{"formula": "Rb2LiFeF6", "sg": "Fm-3m", "xc": "r2SCAN", "volume [Å³/atom]": 13.8, "experiment": "Rb2LiFeF6 (R-3m): volume = 14.37 Å³/atom (diffraction)"}
{"formula": "Y₄C₇", "sg": "P2₁/c", "xc": "HSE06", "volume [Å³/atom]": 14.4}
{"formula": "Cu₇Ag", "sg": "Pmmm", "xc": "r2SCAN", "volume [Å³/atom]": 12.2}
{"formula": "Sr5In2Se6", "sg": "R-3m", "xc": "r2SCAN", "volume [Å³/atom]": 30.4}
{"formula": "Ba₃Au₂Al₂O₅", "sg": "I2₁3", "xc": "r2SCAN", "volume [Å³/atom]": 19.7}
{"formula": "LiBaMgGaS₄", "sg": "I4̄", "xc": "r2SCAN", "volume [Å³/atom]": 23.0}
{"formula": "Hf2C", "sg": "R-3m", "xc": "r2SCAN", "volume [Å³/atom]": 16.3}
{"formula": "TlAgAlF₇", "sg": "Imma", "xc": "r²SCAN+rVV10", "volume [Å³/atom]": 15.7}